{"formula": "C4Cl4S3", "sg": "P-1", "case": "(001) in-plane biaxial strain of -0.75%", "xc": "HSE06+D3", "V/N [Å3/atom]": 22, "experimental value": "unstrained C4Cl4S3 (P-1): volume = 21.18 Å³/atom (180 K, diffraction)"}
{"formula": "Zr2RuGe2", "sg": "P4/mbm", "xc": "BEEF-vdW", "V/N [Å3/atom]": 18}
{"formula": "Cs2AuBi", "sg": "Cmcm", "case": "(100) in-plane biaxial strain of +3%", "xc": "HSE06", "V/N [Å3/atom]": 48}
{"formula": "PtCo3Ni", "sg": "R3m", "case": "-0.75% uniaxial strain along [010]", "xc": "PBEsol", "V/N [Å3/atom]": 12}
{"formula": "TiTa2Se4", "sg": "C2/m", "xc": "PET-OMat-S (machine-learned potential)", "V/N [Å3/atom]": 20}
{"formula": "Y4IrTe3", "sg": "I4/mmm", "xc": "PET-OMAD-S (machine-learned potential)", "V/N [Å3/atom]": 27}
{"formula": "RhCo6Pd", "sg": "P-6m2", "xc": "vdW-DF2", "V/N [Å3/atom]": 13}
{"formula": "InB5P3As3", "sg": "Cm", "xc": "GFN1-xTB (tight binding)", "remark": "doubtful: it relaxed to a cell whose proportions differ from the given one's by over 8%", "V/N [Å3/atom]": 15}